First-principles data

Task: estimate the r2SCAN+rVV10 result for U2O3Cl4 (C2/m, monoclinic).
Answer: calculated E_gap 0.87 eV

Task: estimate the r2SCAN result for Rb3Na2Y5O10 (P-1, triclinic).
Answer: calculated E_gap 4.23 eV

Q: What does r2SCAN+rVV10 give for TlFeI3 (Pnma, orthorhombic)?
A: The calculated E_gap is 1.16 eV.

Q: What does r2SCAN+U give for Na2NiPdF6 (Pc, monoclinic)?
A: The calculated E_gap is 2.11 eV.

Q: What does r2SCAN+U give for Mn2Sb2O7 (P3121)?
A: The calculated E_gap is 0.97 eV.

Task: estimate the r2SCAN+rVV10 result for Rb2La(N3)Te2 (P-3m1, trigonal).
Answer: calculated E_gap 2.09 eV

Task: estimate the r2SCAN result for CaThF6 (Cmme, orthorhombic).
Answer: calculated E_gap 7.42 eV

Q: What does r2SCAN give for Cs2Sn5Xe3S10 (P-1, triclinic)?
A: The calculated E_gap is 0.49 eV.

Task: estimate the r2SCAN result for barite-type SrSO4.
Answer: calculated E_gap 6.98 eV

Q: What does HSE06 give for Ag2O3 (Fdd2, orthorhombic) (without spin polarization)?
A: The calculated E_gap is 1.95 eV.

Q: What does r2SCAN give for RuSF3 (Cc)?
A: The calculated E_gap is 0.49 eV.

Q: What does r2SCAN give for Pd3Pt3Sn2Ge (P-62m, hexagonal)?
A: The calculated E_gap is 0.00 eV.

Q: What does r2SCAN give for Ba3Zn2Ga4 (P-62m, hexagonal)?
A: The calculated E_gap is 0.00 eV.

Q: What does r2SCAN give for NaAlSn2S6 (Fdd2)?
A: The calculated E_gap is 2.60 eV.

Q: What does r2SCAN give for Sc2Mo3Si4 (Pnma, orthorhombic)?
A: The calculated E_gap is 0.00 eV.

Q: What does HSE06 give for Sb2SeS2 (P21)?
A: The calculated E_gap is 1.86 eV.
Experimentally, Sb2SeS2 (alloy, Pnma) has a band gap of 1.42 eV (film, optical transmission).

Task: estimate the an optimally tuned hybrid with spin-orbit coupling result for Cs2P4O11 (C2).
Answer: calculated E_gap 9.37 eV

Task: estimate the r2SCAN result for GdBiMn2O6 (Pmc2_1, orthorhombic).
Answer: calculated E_gap 0.19 eV

Task: estimate the r2SCAN+U result for CdVF4 (P2_1/c, monoclinic).
Answer: calculated E_gap 0.50 eV

Task: estimate the HSE06 result for Li3LuI6 (C2, monoclinic).
Answer: calculated E_gap 4.34 eV

Task: estimate the r2SCAN+D4 result for LaVON2 (Pc, monoclinic).
Answer: calculated E_gap 1.28 eV

Q: What does HSE06 give for Mg2Cd2SeS3 (P-4m2, tetragonal)?
A: The calculated E_gap is 2.65 eV.

Task: estimate the DD-r2SCANH with spin-orbit coupling result for Sr3SiO3 (I-42m).
Answer: calculated E_gap 2.55 eV

Q: What does an optimally tuned hybrid with spin-orbit coupling give for demicheleite-(Br) (BiSBr) (Pnma)?
A: The calculated E_gap is 2.22 eV.
Experiment gives it an optical gap of 1.96 eV (optical absorption).

Task: estimate the r2SCAN+rVV10 result for Li2PdI6 (P-31m, trigonal).
Answer: calculated E_gap 0.10 eV

Task: estimate the r2SCAN+U result for BaFeO3 (P-3m1, trigonal).
Answer: calculated E_gap 1.18 eV

Q: What does HSE06 give for Cs5Te3 (I4/m, tetragonal)?
A: The calculated E_gap is 1.23 eV.

Q: What does HSE06 give for Li3Tl3Br10 (P-1, triclinic)?
A: The calculated E_gap is 2.52 eV.

Q: What does HSE06 give for Y2Be2O5 (Pc, monoclinic)?
A: The calculated E_gap is 3.20 eV.

Q: What does r2SCAN give for CsCu(BF4)F2 (Cmcm)?
A: The calculated E_gap is 1.84 eV.

Task: estimate the HSE06 result for FeCrO4 (I-4).
Answer: calculated E_gap 1.59 eV

Q: What does PBE give for KCaAlF6 (P42/mmc)?
A: The calculated E_gap is 7.08 eV.